Calculated properties

MgVO3 in Cmcm, -3% biaxial strain in the (010) plane by rSCAN -> max. atomic spin moment m_s 1.016 μ_B, 50th-percentile optical transition energy 7.330 eV
C4H12Br2CuN20 in P4nc, on the lattice of C4H12Cl2CuN20 by LDA -> max. atomic spin moment m_s 0.578 μ_B
ScNi2TaO6 in R3 by PBEsol+SOC -> max. atomic spin moment m_s 1.369 μ_B, max. abs. orbital moment on a single atom 0.128 μ_B
MnSe in P-3m1, +2% biaxial strain in the (0001) plane, other dimensions held by rev-vdW-DF2 -> max. atomic spin moment m_s 3.756 μ_B, 50th-percentile optical transition energy 3.109 eV, strain-induced change in total energy 4.250 meV per atom, average in-plane stress (tensile positive) 1.550 GPa
CaFeOTe in P21/m, -2% biaxial strain in the (001) plane by PBEsol -> max. atomic spin moment m_s 3.089 μ_B, strain-induced change in total energy 7.286 meV per atom, average in-plane stress (tensile positive) -3.038 GPa
RbCrSe2O8 in P-3, on the lattice of RbCrS2O8 by PBEsol -> max. atomic spin moment m_s 2.707 μ_B
Cs2CaMn2Te4 in C2/m, +1.6% biaxial strain in the (010) plane by PBEsol -> max. atomic spin moment m_s 3.951 μ_B, strain-induced change in total energy 2.276 meV per atom, average in-plane stress (tensile positive) 0.683 GPa
Fe2P2O7 in C2/m, +0.5% uniaxial strain along [010] by PBEsol -> max. atomic spin moment m_s 3.604 μ_B, strain-induced change in total energy 0.044 meV per atom, uniaxial tensile stress (negative in compression) 0.521 GPa
K6Fe2O5 in Cm by r2SCAN -> max. atomic spin moment m_s 3.451 μ_B
BaAuNiF6 in C2 by r2SCAN -> max. atomic spin moment m_s 1.720 μ_B
CsYMnCl6 in P-31m by DD-r²SCANH -> max. atomic spin moment m_s 4.641 μ_B
Mn4Ir3PtSn4 in P-43m, spins parallel by HSE06 -> max. atomic spin moment m_s 4.168 μ_B
ErTeBr in Pmmn, on the lattice of ErSeBr by HSE06+D3(BJ) -> max. atomic spin moment m_s 2.960 μ_B
PtNO2F6 in Cmmm, at 8 GPa by HSE06+D3(BJ) -> max. atomic spin moment m_s 0.560 μ_B
Na2ScCrO4 in P2/m by r²SCAN+rVV10 -> max. atomic spin moment m_s 2.864 μ_B
Sr2UCu2S5 in C2/m by PBEsol -> max. atomic spin moment m_s 1.733 μ_B
C32H22CuN8O4S4 in P1, at 4 GPa by LDA+U -> max. atomic spin moment m_s 0.000 μ_B
CsK2RhO2 in I4/mmm by PBEsol -> max. atomic spin moment m_s 1.295 μ_B
Pb2FeTaO6 in Pmm2, +2% uniaxial strain along [001], other dimensions held by HSE06 (remark: not the ground state) -> max. atomic spin moment m_s 4.210 μ_B; vs measured: unstrained Pb2FeTaO6 (alloy, R3m): ordered moment 3.08 μB (for Fe, 10 K, neutron powder diffraction)
UO2Br in Cmcm, +2.4% uniaxial strain along [100] by rVV10 -> max. atomic spin moment m_s 0.887 μ_B, strain-induced change in total energy 12.07 meV per atom, uniaxial tensile stress (negative in compression) 7.424 GPa
VPt2S3Se3 in Cm by HSE06 -> max. atomic spin moment m_s 1.272 μ_B
BaMnOsO6 in P312, -4.5% biaxial strain in the (0001) plane by r2SCAN -> max. atomic spin moment m_s 2.793 μ_B, strain-induced change in total energy 47.34 meV per atom, average in-plane stress (tensile positive) -11.75 GPa
Ba2CoZnO2S2 in P3m1, on the lattice of Sr2CoZnO2S2 by WC -> max. atomic spin moment m_s 2.184 μ_B
Ba3Mn2O3S4 in P63 by HSEsol -> max. atomic spin moment m_s 4.040 μ_B
CuFeCoSnGe in Pmma, spins 90° spiral by LDA -> max. atomic spin moment m_s 0.000 μ_B
TlNiAlF6 in P312, +1.2% biaxial strain in the (0001) plane by r2SCAN -> max. atomic spin moment m_s 1.761 μ_B, strain-induced change in total energy 1.223 meV per atom, average in-plane stress (tensile positive) 1.317 GPa
Nb5CrN6 in C2/m by HSEsol (remark: not the ground state) -> max. atomic spin moment m_s 2.539 μ_B
SrCu2BiF8 in P-1 by HSE06 -> max. atomic spin moment m_s 0.441 μ_B
Ca3Fe2O5Br2 in I4/mmm by HSE06+D3(BJ) -> max. atomic spin moment m_s 4.224 μ_B
Au2AlFeO4 in R-3m by HSE06 -> max. atomic spin moment m_s 4.148 μ_B
PbMn2Cl6 in P-31m by r²SCAN+SOC -> max. atomic spin moment m_s 4.502 μ_B, max. abs. orbital moment on a single atom 0.005 μ_B
Mn2O3 in R-3, -2% biaxial strain in the (0001) plane by r2SCAN -> max. atomic spin moment m_s 4.696 μ_B; vs measured: unstrained Mn2O3 (Pbca): ordered moment 3.3 μB (for Mn, 2 K, neutron powder diffraction)